Simulation summary

PbSnI₆ (space group R3) was studied in r²SCAN+D3(BJ), where its average electron effective mass equals 0.89 m_e.
Within PW91, zirconium diselenide (ZrSe₂) (space group P4₂/nmc) is found to have a calculated E_g of 0.42 eV. Experiment gives ZrSe2 (1T, P-3m1) a band gap of 1.1 eV.
Fe₄Pd (space group Fmmm) was studied in PBEsol, where its E_f equals 0.08 eV per atom.
Within PBE+D3(BJ), BiSbSeTe2 (space group C2/m) (C2/m order with 67% unlike pairs) is found to have a ρ of 7.219 g/cc, a mean distance to the closest neighbouring atom of 2.997 Å, an a-axis lattice constant of 19.79 Å, a b lattice parameter of 4.237 Å, a length of lattice vector c of 7.353 Å and a lattice parameter β (conventional cell) of 97.04 deg.
Within r2SCAN, PtZnGe2 (space group P-3m1) (on the lattice of PtZnSn2) is found to have an electronic DOS in a window of about ±0.2 eV centered on the Fermi energy of 0.412 states/eV per atom and an average v_F of 7.227 10⁵ m/s.
PrPtNiGa2 (space group P21/c) was studied in PBE, where its a-axis lattice constant equals 8.736 Å, its b lattice parameter equals 5.441 Å, its length of lattice vector c equals 8.305 Å and its lattice parameter β (conventional cell) equals 103.0 deg.
Al4PAs3 (space group Pmm2) (+3% biaxial strain in the (001) plane) was studied in PBEsol, where its d_max from As to its first coordination shell equals 2.492 Å and its strain perpendicular to the (001) plane equals -3.200 %.
Within PBEsol, HgGeO3 (space group R32) (remark: doubtful) is found to have an electronic DOS in a window of about ±0.2 eV centered on the Fermi energy of 0.036 states/eV per atom.
Within PBE+D3(BJ), 2H-tungsten diselenide (+1% (0001) biaxial strain) is found to have a strain perpendicular to the (0001) plane of -0.378 %.
chalcopyrite copper aluminum ditelluride (uniaxial [110] strain of +2.4%) was studied in HSE06, where its calculated direct gap E_g,dir equals 1.872 eV. Measurements on unstrained CuAlTe2 (I-42d) find a band gap of 2.06 eV.
Within PET-OMat-S (machine-learned potential), Ti₂NP (space group R3̄m) (remark: without LO-TO splitting) is found to have a highest-frequency Γ mode without LO–TO splitting of 503 cm^-1.
Sr₂HfRuO₆ (space group P4/mbm) was studied in PBE, where its ρ equals 6.967 g/cc, its mean distance to the closest neighbouring atom equals 2.148 Å, its a-axis lattice constant equals 5.661 Å and its length of lattice vector c equals 8.194 Å.